DFT results

## NbInC2 (P63mc), ε_biax = +2.4% in the (11-20) plane, all other strains zero
PBEsol results
mean in-plane stress, positive in tension: 6.837 GPa

## La2ScTiO6 (P4/mmm), at 3 GPa
r²SCAN results
remark: doubtful
net magnetic moment: 0.09 μB per atom

## Sr2CrPbO6 (Fm-3m)
HSE06 results
net magnetic moment: 0.20 μB per atom

## SiSn (P63mc)
LDA results
volume: 26.7 Å³ per atom

## Be3CdO4 (Pm), +3% biaxial strain in the (001) plane
PBEsol results
longest distance from Cd to its first shell of neighbours: 2.187 Å
strain normal to the (001) plane: -2.504 %

## wurtzite ZnTe (P63mc)
PBE+D3 results
volume: 28.3 Å³ per atom
observed: volume = 27.59 Å³/atom (diffraction)

## SnBaO2 (P4mm)
PBE results
density: 6.166 g/cm³
mean distance to the nearest neighbour: 2.343 Å
shortest distance from Sn to its first shell of neighbours: 2.242 Å
longest distance from Sn to its first shell of neighbours: 2.242 Å

## WMoSe4, sheet, +2.4% biaxial strain in its plane
PBEsol results
energy relative to the unstrained cell: 14.96 meV/atom
mean in-plane stress, positive in tension: 3.226 N/m

## SnSi5C6 (Cm)
HSE06@PBE results
calculated band gap: 1.77 eV

## Fe3Co2Pd2 (R3m), -3.6% uniaxial strain along [0001]
SevenNet-0 (machine-learned potential) results
volume: 13.1 Å³ per atom

## ordered Hg0.5Zn0.5S (Cm), ε_biax = +1.5% in the (010) plane, all other strains zero
PBE0@PBE results
calculated band gap: 1.99 eV

## KCuZrS3 (Cmcm)
LDA results
remark: doubtful
mean electron effective mass: 0.53 electron masses

## Ge2ZrTiO6 (Amm2)
MACE-MPA-0 (machine-learned potential) results
volume: 13.8 Å³ per atom

## delafossite InCuO2 (R-3m)
WC results
volume: 13.8 Å³ per atom
observed: volume = 13.60 Å³/atom (diffraction)

## Ni9FeMn2 (Cmmm), under biaxial strain of -1% in the (001) plane
MEAM (force field) results
volume: 11.2 Å³ per atom

## Co3Fe (Pm-3m)
PBE results
density of states within about 0.2 eV of the Fermi level: 1.037 states/eV per atom
mean Fermi velocity: 3.348 10⁵ m/s
spin polarisation near the Fermi level: -65.70 %
shear modulus (Hill average): 84.91 GPa
Young's modulus (Hill average): 223.3 GPa
elastic constant C11: 262.4 GPa